Simulation summary

1. monoclinic GaAlO3, +3% uniaxial deformation along [010]: MACE-MPA-0+D3(BJ) (machine-learned potential) atomic volume 10.3 Å³ per atom
2. NiGa2Se4 (space group I-42m), +1% isotropic strain within the (001) plane: SevenNet-0 (machine-learned potential) atomic volume 24.2 Å³ per atom
3. Ba4Nb2O9 (space group P63/m), +1.6% biaxial strain in the (0001) plane: PET-MAD-S 1.6 (machine-learned potential) atomic volume 17.9 Å³ per atom
4. cadmium metavanadate (CdV2O6) (space group Fm-3m): DFT-PBE atomic volume 11.5 Å³ per atom [measured: CdV2O6 (C2/m): volume = 12.01 Å³/atom (diffraction)]
5. SnC3O8 (space group C2): SevenNet-0 (machine-learned potential) atomic volume 9.9 Å³ per atom
6. TaWN2 (space group P3m1): DFT-PBEsol atomic volume 12.3 Å³ per atom
7. NaCl-type tin monoselenide, +0.8% isotropic strain within the (001) plane: DFT-PBEsol atomic volume 26.6 Å³ per atom [measured: unstrained SnSe (Fm-3m): volume = 27.27 Å³/atom (diffraction)]
8. Cu2GaInSe4 (space group I-4), -1.2% biaxial strain in the (001) plane: PET-OMat-S (machine-learned potential) atomic volume 23.7 Å³ per atom
9. LiCl (space group P63mc): DFT-PBEsol atomic volume 20.5 Å³ per atom [measured: LiCl (Fm-3m): volume = 17.00 Å³/atom (diffraction)]
10. wurtzite InSb (space group P63mc), +1.6% uniaxial strain along [1-100]: SevenNet-0 (machine-learned potential) atomic volume 36.7 Å³ per atom [measured: unstrained InSb (F-43m): volume = 33.85 Å³/atom (diffraction)]
11. AgCu2Al3O6 (space group C2/m): PET-OMAD-S (machine-learned potential) atomic volume 10.3 Å³ per atom
12. stannite-type CZTSe, P = 4 GPa: DFT-r2SCAN atomic volume 21.9 Å³ per atom [measured: Cu2ZnSnSe4 (I-42m) at ambient pressure: volume = 22.93 Å³/atom (diffraction)]
13. ordered Ta0.5Nb0.5P (space group Imm2), +1% isotropic strain within the (010) plane: DFT-r2SCAN atomic volume 16.0 Å³ per atom
14. wurtzite InN (space group P63mc): DFT-PBE atomic volume 16.1 Å³ per atom [measured: volume = 15.39 Å³/atom (diffraction)]
15. PdTe2 (space group P-3m1), at 6 GPa: PET-MAD-S 1.6 (machine-learned potential) atomic volume 22.9 Å³ per atom [measured: PdTe2 (P-3m1) at ambient pressure: volume = 23.90 Å³/atom (113 K, diffraction)]
16. Li2RhScO4 (space group P-3m1), at 7.5 GPa: DFT-PBEsol atomic volume 11.4 Å³ per atom
17. Ca2AsH (space group P4/mmm): DFT-PBEsol atomic volume 21.2 Å³ per atom
18. ordered Na0.25Li0.75Ta0.5Nb0.5O3 (space group Cm), +3% isotropic strain within the (001) plane: DFT-PBE atomic volume 15.7 Å³ per atom
19. GeSc2Se2Te2 (space group C2), Imm2 ordering: DFT-PBEsol atomic volume 25.4 Å³ per atom
20. Cu6ZnGe (space group P-6m2), -0.8% isotropic strain within the (0001) plane: PET-OMAD-S (machine-learned potential) atomic volume 11.9 Å³ per atom
21. ordered Mg0.75Zn0.25S (space group P3m1): PW91 atomic volume 22.6 Å³ per atom
22. ordered Mg0.5Cd0.25Zn0.25Se (space group P4/mmm), -2.25% isotropic strain within the (110) plane: DFT-PBEsol atomic volume 19.8 Å³ per atom
23. Ca2SiCO6 (space group R32), +2.4% isotropic strain within the (0001) plane: SevenNet-l3i5 (machine-learned potential) atomic volume 13.8 Å³ per atom
24. InB2As3 (space group P-3m1): PBE+D3(BJ) atomic volume 17.3 Å³ per atom